First-principles data

YPd6Al (space group P4/mmm) by MACE-MPA-0 (machine-learned potential) → shear modulus (Hill average) 48.40 GPa, Young's modulus (Hill average) 129.9 GPa, elastic constant C11 186.8 GPa, elastic constant C12 110.5 GPa, elastic constant C13 117.2 GPa, elastic constant C33 171.3 GPa
GaFeN₈ (gallium iron nitride) (space group P1̄) by SevenNet-l3i5 (machine-learned potential) → highest zone-centre vibration of the computed cell 1101 cm⁻¹
Zr-Ir-Pt compound ZrIr₂Pt (space group P4/mmm) by HSE06 → elastic Debye temperature 418.1 K
Zn4Si (space group Im-3m), on the lattice of Au4Si by r2SCAN → density of states within about 0.2 eV of the Fermi level 0.310 states/eV per atom
Zr-Ti-Zn compound ZrTiZn₄ (space group F4̄3m) by HSE12s → density of states within about 0.2 eV of the Fermi level 0.283 states/eV per atom, spin polarisation near the Fermi level -3.62 %, largest spin moment on one atom 1.699 μB
Al₂Co₂SiGe (space group Imma) by HISS → volume 13.5 Å³/atom
W-Cu compound WCu₅ (space group R32) by PBEsol → bulk modulus 193 GPa
Zn₃Cd₂S₂Se₃ (space group R3m), (112̄0) biaxial strain, ε = -2% by r2SCAN → energy relative to the unstrained cell 6.443 meV/atom, mean in-plane stress, positive in tension -2.171 GPa
Sc8Si5C (space group I-4) by HSE06 → formation energy -0.71 eV/atom
Li-Ag-Zn compound Li₂AgZn (space group P4/mmm), at 6 GPa by PET-OMat-S (machine-learned potential) → volume 13.6 Å³/atom
LaPtSi (lanthanum platinum silicide) (space group I4₁md), (001) biaxial strain, ε = -1% by vdW-DF-cx → calculated band gap 0.00 eV [experiment: unstrained LaPtSi (tI12, I41md): band gap 0 eV (a metal, no gap)]
V-In-Ga compound V₁₀InGa (space group C2/m), (100) biaxial strain, ε = +2% by PBEsol → volume 13.9 Å³/atom
SrScAgSe₃ (strontium scandium silver selenide) (space group Cmcm) by r2SCAN+D3(BJ) → mean electronic relative permittivity 7.555, long-wavelength refractive index (mean over directions) 2.749
NbTiB₄ (niobium titanium boride) (space group P6/mmm) by r2SCAN+rVV10 → calculated band gap 0.00 eV
BaSr₃Zn₄O₈ (barium strontium zinc oxide) (space group Pm) by r2SCAN → density 5.764 g/cm³, mean distance to the nearest neighbour 2.125 Å, lattice constant a 5.852 Å, lattice constant b 3.375 Å, lattice constant c 11.52 Å, β of the conventional cell 91.06 °
CO₂ (space group R3̄c) by r2SCAN+rVV10 → calculated smallest direct gap 7.382 eV
CrNi3S4 (space group P-43m) by MACE-MPA-0 (machine-learned potential) → longitudinal speed of sound in a polycrystal 4.430 km/s, transverse speed of sound in a polycrystal 2.141 km/s, elastic Debye temperature 275.8 K
SrLa₂Se₃ (strontium lanthanum selenide) (space group P3̄m1) by r2SCAN → density 5.708 g/cm³, mean distance to the nearest neighbour 3.059 Å, lattice constant a 4.349 Å, lattice constant c 10.70 Å, mean distance from the Sr site to its 6 nearest neighbours 3.105 Å
ZnGa₂PbN₄ (zinc gallium lead nitride) (space group Pmm2) by PET-OMat-S (machine-learned potential) → formation energy 0.02 eV/atom
Na3Ag2AuF6 (space group C2/m), +1.6% biaxial strain in the (001) plane by r2SCAN+D3(BJ)-ATM → mean electronic relative permittivity 3.137, long-wavelength refractive index (mean over directions) 1.771
Ta3W3Li4 (space group Amm2) by LDA (VWN) → density of states within about 0.4 eV of the Fermi level 0.830 states/eV per atom
Co-Sn compound CoSn₄ (space group Ccce) by LDA → density of states within about 0.2 eV of the Fermi level 0.412 states/eV per atom
post-perovskite MgGeO₃ (space group Cmcm) by PBEsol (remark: without LO-TO splitting) → highest zone-center phonon 725 cm-1 [experiment: MgGeO3 (R-3): highest zone-centre phonon 722 cm⁻¹ (powder, Raman and infrared spectroscopy)]
Co-Ni-Ag compound Co₂Ni₃Ag (space group P4/mmm), (001) biaxial strain, ε = +1.5% by r2SCAN+SOC → density of states within about 0.2 eV of the Fermi level 0.852 states/eV per atom, largest spin moment on one atom 2.015 μB, largest orbital moment on one atom, in size 0.082 μB